Cr2CN [Pmmn]; r²SCAN; atomic volume 8.2 Å^3/atom
Mn2V3Pt2Ni3 [P4/mmm]; GGA-PBEsol; atomic volume 12.5 Å^3/atom
LaNbVSi2C [P4/mmm], under 5 GPa; GGA-PBEsol; atomic volume 15.8 Å^3/atom
Cu3AgCd2Si2S8 [C2]; r²SCAN; atomic volume 19.8 Å^3/atom
Nb4InSnC2 [P-6m2]; PET-OMAD-S (machine-learned potential); atomic volume 15.5 Å^3/atom
hexagonal WC, uniaxial strain ∥ [11-20]: -3%; PET-OMat-S (machine-learned potential); atomic volume 10.4 Å^3/atom; vs measured: unstrained WC (P-6m2): volume = 10.38 Å³/atom (diffraction)
stannite-type Cu2CdGeTe4; GGA-PBEsol; atomic volume 28.1 Å^3/atom
Zn4Sn3SiP8 [C2], biaxial ε∥ = +1.2%, (001) plane; PET-MAD-S 1.6 (machine-learned potential); atomic volume 22.1 Å^3/atom